According to GFN1-xTB (tight binding), wurtzite aluminum arsenide in P6₃mc (-3.6% uniaxial strain along [0001]) has a volume per atom of 21.3 Å3/atom. Experiment gives unstrained AlAs (F-43m) a volume of 22.67 Å³/atom (diffraction).